According to r2SCANh, Ca16AuTi15O48 [P-1] has a formation energy of -3.33 eV/atom.
According to r2SCAN+rVV10, KBaLuH6 [P-6m2] has a volume of 14.2 Å³/atom.
According to r2SCAN, La2GaIrO6 [P21/c] has a formation energy of -2.60 eV/atom.
At the r2SCAN+U level, Ni7MnO8 [Fm-3m] shows a net magnetic moment of 0.19 μB/atom.
At the r2SCAN+rVV10 level, rhombohedral germanium(II) selenide [R3m] shows an elongation of the equilibrium shape of 1.
According to DD-r2SCANH with spin-orbit coupling, MgZn3O4 [Cm] has an excess of the least direct gap over the band gap by DD-r2SCANH of 0.00 eV.
At the r2SCAN level, Mg4Zr5 [P63/mmc] shows a volume of 22.6 Å³/atom.
According to the study of doping limits (r2SCAN+rVV10, against HSE06's band edges), SrNdSbS4 [Pnma] has a p-type doping limit above the valence-band top of 0.68 eV, a n-type doping limit below the conduction-band bottom of 0.88 eV and a lower doping limit of 0.68 eV.
At the r2SCAN level, La2TiWO7Cl2 [P42/m] shows a net magnetic moment of 0.00 μB/atom.
At the r2SCAN+rVV10 level, the (0001) surface of Y4Si9 [P-6] shows a surface energy of 0.79 J/m2.
At the r2SCAN level, LiCaZnSiC6 [P-3m1] shows a bulk modulus of 116 GPa.
According to RPBE, a CaIrSn2(001) slab [Immm] has an adsorption energy of CH3 by RPBE of 0.90 eV.
According to r2SCAN, RaPbS2 [P21/c] has a volume of 33.3 Å³/atom.
At the r2SCAN+rVV10 level, As [P-3m1] shows a volume of 25.2 Å³/atom. In experiments on As (R-3m), the volume is 21.52 Å³/atom (299 K, diffraction).
At the r2SCAN+rVV10 level, ScHfBi2 [P-3m1] shows a net magnetic moment of 0.00 μB/atom.
According to r2SCAN, a Pt5Si4(10-1) slab [P21/m] has a surface energy of 1.54 J/m2.
According to r2SCAN+rVV10, TcTe7S4O28 [P1] has a volume of 14.2 Å³/atom.
According to r2SCAN+D4, ordered Ga0.5Al0.5IrTe4 [Cm] has a bulk modulus of 39 GPa.
According to r2SCAN, a Pt2CuSn4(10-17) slab [R-3m] has a surface energy of 0.80 J/m2.
At the HSE06 level, Al2H6B3C3P5O20 [P21] shows a formation energy of -2.00 eV/atom.
At the r2SCAN level, Ti3O [Pmma] shows a net magnetic moment of 0.00 μB/atom.
At the r2SCAN+rVV10 level, KBaCa3Co8GaGe7 [I4mm] (remark: the magnetic order is undecided) shows a largest atomic moment of 0.68 μB, a magnetisation of 0.00 T, a size of the spin polarisation at Fermi level of 0.00 % and a lead of parallel spins over the best other order of -3 meV per magnetic atom.
According to r2SCAN+rVV10, a NiMnF8(010) slab [P2/c] has a semilocal ionisation energy of 10.16 eV and a semilocal electron affinity of 8.99 eV.
According to HSE06, PbHf3Si4O16 [P-4m2] has a theoretical band gap with spin-orbit coupling of 3.56 eV.